Compound  Symmetry  System  observed  Theory  Remark  Result
MgGaF₅  C2/c  -  -  RPA@r2SCAN  -  ΔEf -3.2 eV per atom
AgAl₅  P3̄m1  -  -  EAM (force field)  -  frequency of the lowest Γ-point optical mode (negative values denote imaginary frequencies) 50.19 cm⁻¹
TaCrW  P-4m2  -  -  r²SCAN  -  cell length a 5.115 Å; unit-cell edge length c 7.117 Å; calculated density 14.87 g/cm^3; average nearest-neighbor distance ⟨dNN⟩ 2.592 Å
SrPdAs  P6̄m2  -  -  PET-MAD-S 1.6 (machine-learned potential)  -  frequency of the lowest Γ-point optical mode (negative values denote imaginary frequencies) 107.3 cm⁻¹
Ga₂S₃  I4₁md  +1% axial strain in the [001] direction  unstrained Ga2S3 (Cc): volume 21.34 Å³/atom (294 K, diffraction)  HSE06  -  volume per atom 25 Å3/atom
Li  Fm-3m  -  Li (bcc, Im-3m): shear modulus 4.23 GPa, Young's modulus 11.7 GPa, Poisson's ratio 0.36 (polycrystal, derived from measured elastic moduli)  r2SCAN+D3(BJ)  -  mean density of states in a window of roughly ±0.2 eV centred on EF 0.453 states/eV per atom; Fermi velocity averaged over the Fermi surface 8.764 10⁵ m/s; GH 5.64 GPa; Young's modulus (Voigt–Reuss–Hill average) 14.92 GPa; energy relative to bcc -3.34 meV atom⁻¹; isotropic Poisson ratio (VRH) 0.323
C₆H₄Te₄  P2₁/c  -  -  LDA  doubtful: it includes the strain energy of another functional's geometry  ΔEf 0.5 eV per atom
La₂Zr₂O₇ pyrochlore  -  -  volume 14.35 Å³/atom (diffraction)  PET-OMAD-S (machine-learned potential)  -  volume per atom 14 Å3/atom